Simulation summary

We ran DFT-r2SCAN on Y2ScIr4Ga3 [#115] and found that its DOS at the Fermi level is 0.52 per eV per atom. When IrZn5 [#65] is calculated with DFT-r2SCAN, the plasma energy is 6.32 eV, the root-mean-square Fermi velocity is 8.48 ×10⁵ m/s, the product of resistivity and mean free path is 10.8 ×10⁻¹⁶ Ω m², the minimum unscreened plasma frequency is 5.69 eV, the plasma frequency along the direction where it is highest is 7.29 eV and the ρ × λ (best axis) is 8.60 ×10⁻¹⁶ Ω m². We ran r2SCAN+rVV10 shifted to the HSE06 gap on SnReO4Cl [#31] and found that its long-wavelength refractive index is 2.20, its electronic dielectric constant is 4.82, its 589 nm refractive index is 2.30, its birefringence Δn at long wavelengths is 0.085, its birefringence at 589 nm is 0.126 and its Vd is 15. When Y12Al7Ge [#140] is calculated with DFT-r2SCAN, the Bader partial charge averaged over Y sites is 1.40 e, the Bader partial charge averaged over Al sites is -2.10 e and the Bader partial charge averaged over Ge sites is -2.13 e. When Sr2CrSbO6 [#14] is calculated with r2SCAN+U, the average chromium spin moment with its induced spin polarisation included is 3 μ_B. We ran r2SCAN+rVV10 on (NH4)2SrFe(CN)6·2H2O [#15] and found that its atomic volume is 10.8 Å^3/atom. Measurements on it find a volume of 11.07 Å³/atom (150 K, diffraction). We ran r2SCAN+U+rVV10 on Tl2Co3Cl8 [C2/m] and found that its formation energy from the elements is -1.06 eV atom⁻¹. When Ca3NiSi2 [#62] is calculated with DFT-HSE06, the computed energy gap is 0.00 eV. We ran r2SCAN shifted to the HSE06 gap on Ca3Ge2P4 [#14] and found that its index of refraction at 5° to the a-axis for a wavelength of 589 nm is 3.61, its refractive index for 589 nm light polarised parallel to the b-axis is 3.63 and its principal refractive index at 589 nm (axis nearly normal to the ab plane) is 3.87. We ran r2SCAN+rVV10 on C10H12O3N2 [#1] and found that its effective mass of electrons at an angle of 21° to the crystallographic a axis is 1.7 m0, its electron effective mass at 10° from [1−10] is 2.6 m0 and its effective mass of electrons along the ab-plane normal is 35 m0. When YNiSn [Pnma] is calculated with DFT-r2SCAN, the electric field gradient Vzz at Sn is 10.1 ×10²¹ V/m² and the ηQ(Sn) is 0.12. We ran DFT-r2SCAN on Ta8Al7 [#136] and found that its absorption cross section per unit volume of a small sphere in water from 400 to 700 nm is 12 μm²/μm³ and its absorption cross section per unit volume of a small sphere in water from 700 to 1350 nm is 3.9 μm²/μm³. When Ca2TeO5 [#15] is calculated with DFT-r2SCAN, the effective mass of electrons is 0.52 m0. We ran DFT-r2SCAN on Pd5Cu2Zn2 [#8] and found that its Pd 4d contribution to N(EF) in states per eV per Pd atom is 0.28, its Cu 3d contribution to N(EF) in states per eV per Cu atom is 0.10 and its Zn 3d contribution to N(EF) in states per eV per Zn atom is 0.005. When Cs2GeBr2Cl4 [#139] is calculated with r2SCAN+rVV10 shifted to the HSE06 gap, the long-wavelength refractive index is 1.82, the electronic dielectric constant is 3.31, the 589 nm refractive index is 1.87, the birefringence Δn at long wavelengths is 0.047, the birefringence at 589 nm is 0.063 and the photon energy hν at the 1 per micron onset of direct absorption is 3.13 eV. When Al4GeS4 [#205] is calculated with r2SCAN+SOC, the ΔSO is 0.10 eV, the energy separation of the spin-split valence bands is 0.00 meV, the valence-band spin-splitting constant is 0.00 eV Å, the CB spin splitting is 0.00 meV and the k-linear conduction-band spin-splitting coefficient is 0.00 eV Å.